SnSSe [I41md], (110) surface, 10.6 Å film | HSE06 | calculated VBM–CBM gap 1.33 eV [experimental value: SnSSe (alloy, P-3m1): band gap 1.59 eV (nanostructure, diffuse reflectance)]